DFT results

formula; symmetry; case; functional; remark; highest phonon wavenumber at q = 0 (without LO–TO splitting) [cm-1]; expt.
monoclinic Ba2CdB2O6; C2/m; -; DFT (PBEsol); without LO-TO splitting; 1219; -
cubic InNbO4 (indium niobate); F-43m; -; DFT (r2SCAN); without LO-TO splitting; 988; InNbO4 (P2/c): highest zone-centre phonon = 817 cm⁻¹ (powder, Raman spectroscopy)
BaIr2Cu; R3m; -2.4% biaxial strain in the (0001) plane; DFT (r2SCAN); without LO-TO splitting; 238; -
A-type yttria; P-3m1; ε_biax = +2.4% in the (0001) plane, all other strains zero; DFT (PBEsol); without LO-TO splitting; 460; unstrained Y2O3 (Ia-3): highest zone-centre phonon = 592 cm⁻¹ (powder, Raman)